First-principles data

B20 CrSi by LDA → volume per atom 12 Å3/atom [experiment: volume 12.33 Å³/atom (diffraction)]
rock salt LaTe (Fm3̄m) by r2SCAN → volume per atom 34 Å3/atom [experiment: volume 33.11 Å³/atom (diffraction)]
Ge₃Si (C2/m) by PBEsol → volume per atom 22 Å3/atom
B₂Ru₃Th (P6/mmm) by PET-MAD-S 1.6 (machine-learned potential) → volume per atom 14 Å3/atom [experiment: volume 13.54 Å³/atom (diffraction)]
sphalerite-type CdTe by PBEsol → volume per atom 34 Å3/atom [experiment: volume 34.01 Å³/atom (diffraction)]
C₂SiTa (P6₃mc) by MACE-MPA-0 (machine-learned potential) → volume per atom 12 Å3/atom
AsBi₂SbSeTe₅ (Pm) by PBE+D4 → volume per atom 31 Å3/atom
GeMgNP (P3m1) by PBEsol → volume per atom 17 Å3/atom
rock-salt TaC (Fm-3m) by BLYP → volume per atom 12 Å3/atom [experiment: volume 11.04 Å³/atom (diffraction)]
BiCoMnSb₃ (Pm) by SevenNet-l3i5 (machine-learned potential) → volume per atom 22 Å3/atom
GaAlNP (P3m1) by PBEsol → volume per atom 15 Å3/atom
N₃VZr₂ (P3̄m1) by PET-OMat-S (machine-learned potential) → volume per atom 11 Å3/atom
3C-GaP by optB88-vdW → volume per atom 21 Å3/atom [experiment: volume 20.24 Å³/atom (diffraction)]
Cd5HgS3Se3 (Pm) by PBE → volume per atom 28 Å3/atom
Heusler GaLiPd₂ (Fm3̄m) by PBEsol → volume per atom 13 Å3/atom
Al3InSb4 (P-43m) by PET-OMat-S (machine-learned potential) → volume per atom 32 Å3/atom
Al₂AsIn₂P₂Sb (Pm) by PBEsol+D3(BJ) → volume per atom 25 Å3/atom
hcp Sc (P6₃/mmc) by LDA → volume per atom 23 Å3/atom [experiment: volume 24.97 Å³/atom (diffraction)]
F₅VZn (C2/c) by MACE-MPA-0 (machine-learned potential) → volume per atom 13 Å3/atom
Ni₃Pd (Pmmn) by PET-OMat-S (machine-learned potential) → volume per atom 12 Å3/atom
Cr3Si-type Nb₃Si by PBEsol → volume per atom 16 Å3/atom [experiment: Nb3Si (Pm-3m): volume 18.79 Å³/atom (diffraction)]
Bi₄Pt₄ScY₃ (P4̄3m) by r2SCAN → volume per atom 25 Å3/atom
Na₂O₃Te (P321) by PBEsol → volume per atom 15 Å3/atom [experiment: Na2O3Te (P21/c): volume 14.67 Å³/atom (diffraction)]
Bi₂Te₃ (R3̄m) by PET-OMAD-S+D3(BJ) (machine-learned potential) → volume per atom 32 Å3/atom [experiment: volume 33.95 Å³/atom (diffraction)]
BaPbGe2 (C2/m) by PBE → volume per atom 29 Å3/atom
zinc blende AlN by PET-OMAD-S (machine-learned potential) → volume per atom 10 Å3/atom [experiment: AlN (P63mc): volume 10.43 Å³/atom (diffraction)]
ilmenite-type BiNaO₃ by MACE-MPA-0+D3(BJ) (machine-learned potential) → volume per atom 14 Å3/atom [experiment: volume 14.30 Å³/atom (diffraction)]
Cd₂S₅Se₄TeZn₈ (Pm) by PET-OMat-S (machine-learned potential) → volume per atom 24 Å3/atom
Ni2SiO4 (Fd-3m) by MACE-MPA-0 (machine-learned potential) → volume per atom 10 Å3/atom [experiment: volume 9.30 Å³/atom (293 K, diffraction)]
Co₆Fe (R3̄) by SevenNet-l3i5 (machine-learned potential) → volume per atom 11 Å3/atom
Al₄As₂BiSb (R3m) by MACE-MPA-0 (machine-learned potential) → volume per atom 27 Å3/atom
Mo₂Si₆Ti (C222) by r2SCAN → volume per atom 14 Å3/atom